Calculated properties

crystal & symmetry & system & method & result & experimental value \\
\hline
C15 HoRh2 & - & - & revTPSS & formation enthalpy -0.72 eV atom⁻¹ & - \\
Tl4CdI6 & P4/mnc & - & DFT-PBEsol & formation enthalpy -0.59 eV atom⁻¹ & - \\
MoNa2O4 & Fd-3m, #227 & - & LAK & formation enthalpy -2.33 eV atom⁻¹ & formation enthalpy = -368 kcal/mol (298 K) \\
antifluorite Mg2Si & - & with r2SCAN cell and atomic positions & PBE0 & calculated minimum direct energy gap 3.16 eV & smallest direct gap = 2.17 eV \\
pyrite-type NiS2 & Pa-3, #205 & - & DFT-r2SCAN & calculated Eg 0.59 eV & band gap = 0.3 eV (cubic pyrite, 300 K, optical studies) \\
Tl3VS4 & I-43m & - & PBE0 & lattice parameter a 7.632 Å & a = 7.497 Å (cubic) \\
Fe2O9Se3 & P63/m, #176 & - & vdW-DF2 & lattice parameter a 8.094 Å; lattice constant c 7.593 Å & a = 7.872, c = 7.326 Å (single crystal, single-crystal X-ray diffraction) \\
trirutile-type NiO6Ta2 & - & - & DFT-PBE & static dielectric constant 34.0 & static permittivity = 25 (ceramic, microwave frequency) \\
K3YF6 & P21/c & - & r2SCAN+D3 & V/N 18.2 Å³ per atom & - \\
Heusler Pd2TiSn & Fm-3m & - & r2SCAN+D4 & lattice parameter a 6.401 Å & a = 6.335 Å (cubic MnCu2Al-type full Heusler, 300 K, powder XRD) \\
ClLiO4 & Pnma, #62 & - & DFT-HSE06 & V/N 12.3 Å³ per atom & volume = 12.05 Å³/atom (diffraction) \\
claudetite (As2O3) & P21/c & on the r2SCAN+rVV10 structure & DD-RSH-CAM with spin-orbit coupling & calculated minimum direct energy gap 6.44 eV & band gap = 4.0 eV (monoclinic) \\